According to TM, Li substituting for Nb (3-fold site) in Nb4AlC3 in P63/mmc (4.17% Li) has an average DOS within approximately ±0.4 eV of the Fermi level of 0.291 states/eV per atom.
At the r²SCAN level, Cs4LiNi5S8 in Cm (far pair) (remark: doubtful) shows a net μ_spin per cell of 1.977 Bohr magnetons.
According to PET-OMat-S (machine-learned potential), a neutral carbon vacancy (V_C) (site 1 of 2) in Nb₂TiC₃ in C2/m, No. 12 (36 atoms per supercell, pure elements as reference) has a formation enthalpy of 0.09 eV.
According to r²SCAN, the (100) surface plane of La₂Rh₂Pd in P4/mbm, No. 127 (11.0 Å thick film) has an average DOS within approximately ±0.2 eV of the Fermi level of 0.375 states/eV per atom.
According to LAK, the (100) surface plane of HfTi₂SiO₈ in Imm2, No. 44 (9.6 Å thick film) has an ionization potential of 7.73 eV.
At the SOGGA level, the (112̄0) surface plane of Y₂AuCuSi₂ in P6̄m2, No. 187 (8.3 Å thick film) shows a calculated energy band gap of 0.00 eV.
According to r²SCAN, MnIn2HfO6 in R3 has a unit cell dimension a of 5.448 Å and a unit-cell edge length c of 14.54 Å.
At the r²SCAN+SOC level, the (112̄0) surface plane of La₃P₂S in P3̄m1, No. 164 (6.3 Å thick film) shows an average DOS within approximately ±0.2 eV of the Fermi level of 0.420 states/eV per atom.
According to GGA-PBEsol, the (010) surface of La2AgCu in Pmn21 (7.5 Å film) has a WF of 2.50 eV.
At the rev-vdW-DF2 level, Hf₂SeSTe₂ in C2/m, No. 12 shows a V/N of 26.9 Å^3/atom.
At the GGA-PBEsol level, MgLi₂SiSe₃S in Cm, No. 8 (remark: doubtful) shows an electron effective mass of 0.25 mₑ.
According to r²SCAN+rVV10, Pt substituting for Sb (site 1 of 2) in hexagonal GeSb4Te7 in P-3m1 (1 in 16) has a substitution energy of 0.46 eV.
According to SevenNet-0 (machine-learned potential), the (001) surface plane of Ti₂Pd₅ in C2/c, No. 15 (10.6 Å thick film) (remark: doubtful) has a surface energy per unit area of 1.40 J m-2.
At the optB88-vdW level, the (110) surface plane of Ca₅Au₄Ge in P4/mmm, No. 123 (5.0 Å thick film) shows a calculated energy band gap of 0.00 eV.
At the LDA level, Ti substituting for Ga in In3GaP3As in Amm2 (1 in 4) (remark: doubtful: the moment doesn't fit the electron count, so bands are partly filled on this k-mesh) shows a calculated largest eigenvalue gap in the neighborhood of the Fermi level of 0.609 eV and a calculated gap between the highest occupied and lowest unoccupied levels of 0.000 eV.
At the GGA-PBEsol level, Nb₇Mo in P4/mmm, No. 123 shows an average DOS within approximately ±0.4 eV of the Fermi level of 1.231 states/eV per atom.
At the HSE level, the (100) surface plane of AgCu₂Al₂ in P4/mbm, No. 127 (3.6 Å thick film) (remark: doubtful: it includes the strain energy of another functional's geometry) shows a surface energy per unit area of 1.04 J m-2.
According to optB88-vdW, an ultrathin sheet of ZrPt₂S₂Se₄ in Cm, No. 8 (4-layer slab) has an electron effective mass of 0.47 mₑ.
At the mBEEF level, a neutral hydrogen vacancy (V_H) (site 2 of 3) in ordered Rb₀.₈K₀.₂H in R3̄m, No. 166 (40 atoms per supercell) shows a net μ_spin per cell of 1 Bohr magnetons and a highest spin magnetic moment among all atomic sites of 0.018 Bohr magnetons.
According to r²SCAN, a zirconium-on-indium substitution (Zr_In) in rocksalt InTe (1 out of 16) has a substitution energy of -1.08 eV.
At the HSE level, a neutral Al-on-Pt antisite (4-fold site) in Sr2Pt3PdAl4 in P-4m2 (30-atom cell, from the pure elements) (remark: doubtful: it includes the strain energy of another functional's geometry) shows a formation enthalpy of 2.18 eV.
According to HSEsol, an ultrathin sheet of Ti₂VSn₂S₁₀ in C2/m, No. 12 (2-layer slab) has a calculated energy band gap of 0.75 eV.
At the HSE level, GeSc₂Te₄ in I4̄m2, No. 119 shows a unit cell dimension a of 5.890 Å, a unit-cell edge length c of 11.66 Å, a D_calc of 5.525 g cm⁻³, an average nearest-neighbor distance of 2.895 Å and a shortest nearest-neighbor distance of 2.869 Å.
According to GGA-PBEsol, Mn₃Al₈CdSi in Cm, No. 8 (middle impurity pair) (remark: doubtful: the cells may be in different spin or electronic states, so their differences needn't come from the stated change) has an E_int of the pair (< 0 for attraction) of 0.166 eV.
At the GFN1-xTB (tight binding) level, B₅N₂P₂As in I4̄m2, No. 119 shows an elastic stiffness coefficient c13 of 124.1 GPa, an elastic stiffness coefficient c33 of 395.8 GPa, an elastic stiffness coefficient c44 of 183.0 GPa, a Poisson's ratio (Hill) of 0.192 and an estimated Vickers hardness (empirical correlation) of 24.67 GPa.
In the lab, undoped SnTiO3 (R-3) shows a band gap of 1.82 eV (powder, diffuse reflectance). According to N12, a lead-on-tin substitution (Pb_Sn) in SnTiO₃ in P1̄, No. 2 (1 out of 6) has a calculated largest eigenvalue gap in the neighborhood of the Fermi level of 2.166 eV and a calculated gap between the highest occupied and lowest unoccupied levels of 2.166 eV.
According to PET-OMat-S (machine-learned potential), MgAu₅Cu₄ in P4/mmm, No. 123 has a ΔE_f of -0.17 eV atom⁻¹.
At the r²SCAN+D3(BJ) level, an antimony-on-selenium substitution (Sb_Se) (site 2 of 2) in Sn₄PtS₈Se₂ in Cm, No. 8 (1 out of 4) shows a unit cell dimension a of 22.49 Å, a b lattice parameter of 3.661 Å, a unit-cell edge length c of 8.779 Å, an average distance from the dopant site to its 3 nearest neighbors of 2.895 Å and a change in cell volume per atom of 0.974 %.
At the SCAN level, a neutral xenon interstitial (Xeᵢ) in CaScSb in P4/nmm, No. 129 (24 atoms per supercell) shows an average DOS within approximately ±0.4 eV of the Fermi level of 0.796 states/eV per atom.
According to GGA-PBEsol, LaAuCuPt in Cmc2₁, No. 36 has a ΔE_f of -0.60 eV atom⁻¹.
At the GGA-PBEsol level, a tellurium-on-sulfur substitution (Te_S) in a sheet of InGeS₃ (dopant: Te, 4.17%) (remark: doubtful) shows an E_vac − E_CBM of 4.57 eV.
According to r²SCAN, a copper-on-zinc substitution (Cu_Zn) (site 3 of 3) in CdZn₆O₇ in Imm2, No. 44 (1 out of 12) has a net μ_spin per cell of 1 Bohr magnetons and a highest spin magnetic moment among all atomic sites of 0.659 Bohr magnetons.